DFT results

Compound & Symmetry & System & Method & Remark & Result & experimental value \\
\hline
HgTiO3 & R-3c & - & DFT (r2SCAN) & - & bulk modulus 205 GPa & - \\
LaIrSi$_2$ & Cmcm & - & DFT (r2SCAN) & - & elastic shear modulus 55 GPa; tensile modulus 144 GPa & - \\
TiMn$_2$Pt$_3$Sb$_3$ & Amm2 & - & DFT (r2SCAN) & - & V/N 18.8 Å^3/atom & - \\
CoNiAl$_2$ & P4/mmm & - & DFT (r2SCAN) & - & V/N 11.7 Å^3/atom & - \\
RbGaTe$_2$ & I4/mcm & - & DFT (PBE) & - & V/N 36.0 Å^3/atom & - \\
LuOCl & R$\bar{3}$m & - & r2SCAN+D4 & - & D$_{calc}$ 6.82 g/cm3; energy above the convex hull of competing phases -98 meV per atom & - \\
Cs$_2$InBi & Pbcm & - & hybrid DFT (HSE06) & - & calculated E$_{gap}$ 0.00 eV & - \\
Mg4As2Te & R-3m & - & r2SCAN+rVV10 & - & D$_{calc}$ 3.96 g/cm3; energy above the convex hull of competing phases 25 meV per atom; cohesive energy of the solid 3.10 eV/atom & - \\
RbYbBr$_3$ & Pnma & - & DFT (PBE) & - & enthalpy of formation -1.88 eV/atom & - \\
HoTaO$_4$ & C2/c & - & hybrid DFT (HSE06) & 4f levels left out & calculated E$_{gap}$ 5.74 eV & - \\
TlAgF$_6$ & P4/mnc & - & DFT (r2SCAN) & - & magnetic moment 0.00 μB/atom & - \\
BaSrHf2O6 & Imm2 & - & DFT (r2SCAN) & - & D$_{calc}$ 7.95 g/cm3; cohesive energy of the solid 7.00 eV/atom & - \\
Li2Sn & Fm-3m & - & DFT (PBE) & - & D$_{calc}$ 3.12 g/cm3; cohesive energy of the solid 2.19 eV/atom; DOS at the Fermi level 0.67 per eV per atom & - \\
Y$_2$GeTe$_4$ & R$\bar{3}$m & - & r2SCAN+rVV10 & - & V/N 32.3 Å^3/atom & - \\
Mn$_3$Pd$_3$As$_2$ & P$\bar{6}$2m & - & the learned potential PET-OMATPES, at its own relaxed structure and not DFT's & - & equilibrium volume predicted by a machine-learned interatomic potential 16.11 Å^3/atom; formation energy from a machine learning potential at its own optimized geometries -0.450 eV/atom; ΔE$_{MLIP}$ vs. competing phases (all phases MLIP-relaxed) 69 meV per atom & - \\
USbS & I4/mmm & - & the free ion's multiplets & - & 300 K effective moment of the f-block ion in the free-ion limit 3.8 μB & - \\
KFe(CN)3 & R-3m & element: Fe & r2SCAN, calibrated & - & ⁵⁷Fe isomer shift 0.10 mm/s & - \\
NiGeSi$_2$ & R$\bar{3}$m & - & DFT (PBE) & - & D$_{calc}$ 4.65 g/cm3; energy above the convex hull of competing phases 72 meV per atom; cohesive energy of the solid 4.59 eV/atom; DOS at the Fermi level 0.22 per eV per atom & - \\
RaHfN$_2$ & P4/nmm & - & DFT (r2SCAN) & - & enthalpy of formation -1.46 eV/atom & - \\
YMn2O4 & #10 & - & r2SCAN+U & - & magnetic moment 0.00 μB/atom & - \\
BaMnCl$_5$ & Pmmm & - & r2SCAN+U & - & V/N 34.2 Å^3/atom & - \\
Rb2K2O3 & Cmmm & - & a learned potential, harmonic, on a structure that the potential relaxed and DFT didn't & - & MLIP-predicted lowest ω$_{opt}$(Γ) (< 0 if imaginary) -21 cm^-1; MLIP highest zone-center phonon frequency without the non-analytical correction 810 cm^-1; lowest phonon frequency at cell-doubling wavevectors from a machine-learning potential (negative if imaginary) -13 cm^-1; largest imaginary phonon frequency from a machine-learning potential (given as negative, 0 if none) -21 cm^-1; maximum phonon frequency (machine-learning potential) 811 cm^-1 & - \\
Rb2Ba2Bi3 & I213 & - & DFT (r2SCAN) & - & V/N 45.8 Å^3/atom & - \\
Na$_2$Li$_3$AuS$_3$ & Cccm & - & DD-r2SCANH with spin-orbit coupling & - & excess of the smallest direct bandgap over the fundamental bandgap at the DD-r2SCANH level 0.00 eV & - \\
SrZn$_2$OS$_2$ & Imm2 & - & hybrid DFT (HSE06) & - & calculated minimum direct band gap 3.61 eV; D$_{calc}$ 4.21 g/cm3; energy above the convex hull of competing phases -4 meV per atom & - \\
Li$_2$(OH)I & Pnma & - & r2SCAN+rVV10 & - & magnetic moment 0.00 μB/atom & - \\
Na$_5$BaSb$_3$ & P4/mmm & - & r2SCAN+rVV10 & - & magnetic moment 0.00 μB/atom & - \\
RbAcCdTe$_3$ & Cmcm & - & DFT (r2SCAN) & - & V/N 40.8 Å^3/atom & - \\
CdCl2-type CoCl2 & R-3m & - & r2SCAN+U+rVV10 & - & calculated minimum direct band gap 3.21 eV & optical gap = 3.35 eV (single crystal, charge-transfer absorption edge) \\
Ti$_9$Be$_8$Si$_4$Te$_3$ & P$\bar{6}$2m & - & DFT (r2SCAN) & - & calculated E$_{gap}$ 0.00 eV & - \\
LiMn$_6$Bi$_6$ & P$\bar{6}$2m & - & DFT (r2SCAN) & - & V/N 23.2 Å^3/atom & - \\
CaBiO2I & I4mm & temperature: 1200 & PET-MAD & - & linear thermal expansivity α averaged over 300–1200 K in MD with a foundation potential 23.7 ppm/°C; axial CTE anisotropy α$_{max}$ − α$_{min}$ (300–1200 K, universal MLIP MD) 15.1 ppm/°C & - \\